First-principles data

Ba1 Nd2 Ni1 O5 in Immm, (015)-oriented surface by DFT-r2SCAN -> surface energy 0.96 J/m²
Rb2 S3 Si1 in C2/m by perturbation theory for the dielectric response (r²SCAN) -> high-frequency dielectric constant ε_∞ used in the polaron model 3.30
Mg4 Nb1 O16 Ti5 in P1 by DFT-r2SCAN (remark: the magnetic order is undecided) -> net magnetic moment μ 0.04 μB/atom
Ge2 O6 Sn1 in Ibam by DFT-HSE06 -> computed smallest direct band-gap energy E_g,dir 4.67 eV
SrIn3 in P63/mmc, (10-11) surface by DFT-r2SCAN -> work function Φ 3.70 eV
Al1 Fe1 Si1 in I4mm by DFT-r2SCAN -> D_calc 5.08 g/cc, energy above the lowest-energy combination of other phases 39 meV atom⁻¹, cohesive energy 4.54 eV per atom, density of states at the Fermi level 0.18 per eV per atom
PbFCl-type BaIF by DFT-r2SCAN -> atomic volume 29.4 A^3/atom [experiment: volume 28.74 Å³/atom (diffraction)]
hexagonal GdCu5, (10-10)-oriented surface, slab: large by RPBE -> RPBE E_ad(H2O) -0.63 eV, RPBE E_ad(NH3) -0.67 eV, RPBE adsorption energy difference (H2O minus NH3) 0.04 eV
Ge1 Sb1 Ti1 in P4/nmm, (001)-oriented surface by RPBE (remark: on (001), next to Sb and Ti) -> RPBE activation energy for H2 dissociation from the gas phase 1.22 eV, transition-state energy E_TS for dissociative adsorption of H2 with the RPBE functional 1.22 eV, E_ads(dissociated H2, adjacent fragments, RPBE) 1.03 eV
Sb1 Sn1 Te3 in R3m by r²SCAN+rVV10 -> E_exf 21.8 meV/Å², exfoliation energy excluding the vdW contribution 6.38 meV/Å²
2H-SnS2 by rev-vdW-DF2 -> interlayer sliding barrier 2.18 meV/Å², sliding energy barrier (higher value if there are two interlayer gaps) 2.18 meV/Å²
Sb3 Sn1 Zr5 in P63/mcm by DFT-r2SCAN -> net magnetic moment μ 0.00 μB/atom
I16 In1 O80 Pr15 in C2 by DFT-r2SCAN -> atomic volume 14.7 A^3/atom
Sc1 Si1 W1 in Pnma by DFT-r2SCAN -> net magnetic moment μ 0.00 μB/atom
Mo7Cr in R-3m by DFT-r2SCAN -> bulk elastic modulus 241 GPa
Cu1 Ir1 Li1 O4 in Imma by DFT-r2SCAN -> shear modulus μ 43 GPa, Young's modulus E 112 GPa
Mo5 V1 in Cmmm by DFT-r2SCAN -> Wulff shape elongation 1.02, flatness of the equilibrium crystal shape 1, average surface energy of the equilibrium crystal shape 3.16 J/m², ΔE_f (5 nm particle) 0.290 eV per atom, particle sphericity from the Wulff construction 0.97
Cd12 Co1 Hg11 O24 in C2/m by DFT-r2SCAN -> D_calc 8.50 g/cc, energy above the lowest-energy combination of other phases 33 meV atom⁻¹, cohesive energy 2.75 eV per atom
otavite (CdCO3), (10-14)-oriented surface by r²SCAN+rVV10 -> ionization potential 6.54 eV
K2 O8 Rb1 Sc1 V2 in P-3m1 by r²SCAN+rVV10, averaged at 300 K -> avg. m_h* 2.92 m_0
Ba3 La2 O6 in P-3m1, (01-12)-oriented surface by DFT-r2SCAN -> surface energy 0.63 J/m²
CsAu3Si2 in Pmmn, (001) surface by DFT-r2SCAN -> surface energy 0.64 J/m²
Ni1 Sn2 Zr6 in P-62m by DFT-r2SCAN -> shear modulus μ 58 GPa, Young's modulus E 149 GPa
Ge1 K2 Mg1 Te4 in I-42m by vdW-DF-cx -> D_calc 4.42 g/cc, energy above the lowest-energy combination of other phases -14 meV atom⁻¹